First-principles data

When a freestanding sheet of Sb2Se2Te (R3m, No. 160) (3-layer stack) is calculated with PBE+D3(BJ) (remark: doubtful), the electron affinity is 5.30 eV.

When Ag4MgPb3Pt4 (Pmm2, No. 25) is calculated with DFT (PBE), the theoretical energy gap is 0.00 eV.

When a freestanding sheet of ordered Sb2S1.5Se1.5 (Pmc21, No. 26) (2-layer stack) is calculated with PBE0@PBE (remark: doubtful), the electron affinity is 3.74 eV.

We ran PBE+D4 on a neutral Te vacancy (V_Te) (site 2 of 4) in Cd3SeTe2 (P3m1, No. 156) (36-atom host supercell, chemical potentials taken from the elemental phases) (remark: doubtful: it includes the strain energy of another functional's geometry) and found that its formation energy E_f is 2.34 eV.

When a (111)-oriented surface of AuBi2 (Fm-3m, No. 225) (12.3 Å slab) is calculated with PW91, the theoretical energy gap is 0.00 eV.

We ran PET-OMat-S (machine-learned potential) on a neutral Ge vacancy (V_Ge) (next to 4 Ge) in ordered Sn0.25Ge0.75 (P3m1, No. 156) (36-site supercell, μ_Ge at the Ge-rich limit) and found that its formation energy E_f is 1.42 eV.

When MnNi2Cl6 (C2/m) is calculated with vdW-DF-cx, the maximum site-projected spin moment is 4.584 μB.

We ran DFT (PBEsol) on a (001)-oriented surface of monoclinic HfO2 (P21/c, No. 14) (10.5 Å slab) (remark: doubtful: it includes the strain energy of another functional's geometry) and found that its specific surface energy is 1.67 J m-2.

When a (010)-oriented surface of Al4TaTi (Amm2, No. 38) (9.7 Å slab) is calculated with r2SCAN meta-GGA, the near-Fermi-level density of states (DOS, window half-width ≈ 0.2 eV) is 0.482 states/eV per atom.

When SnSi5C6 (C2) is calculated with r²SCAN+rVV10, the theoretical largest gap near EF is 1.704 eV and the theoretical energy separation between the highest filled and lowest empty states is 1.704 eV.

When Al5As12Ga4In3 (P1, No. 1) is calculated with DFT (PBE), the hole effective mass mh* harmonically averaged over directions is 0.129 m_0 and the mixing enthalpy with respect to Cm In2GaAs3 and Cm Al2GaAs3 is 5.577 meV per atom.

We ran PBE0@PBE on wurtzite GaP (P63mc) and found that its theoretical largest gap near EF is 2.809 eV and its theoretical energy separation between the highest filled and lowest empty states is 2.809 eV. Experiment gives GaP (P63mc) a band gap of 2.19 eV (nanostructure, film, 10 K, photoluminescence excitation).

When a (001)-oriented surface of hübnerite (MnO4W) (5.0 Å slab) is calculated with DFT (PBE), the VBM depth below vacuum is 5.75 eV.

We ran SevenNet-l3i5 (machine-learned potential) on a (110)-oriented surface of FeRu2Sn (Fm-3m, No. 225) (6.5 Å slab) and found that its specific surface energy is 1.63 J m-2.

We ran r²SCAN+rVV10 on Hg3Zn3TeS2Se3 (P31m) and found that its incompressibility is 59 GPa.

We ran DFT (PBEsol) on D03 Fe3Ni and found that its longitudinal wave velocity of the polycrystalline aggregate is 6.111 km s⁻¹, its polycrystalline transverse sound velocity is 3.115 km s⁻¹ and its θD from the mean sound velocity is 465.9 K.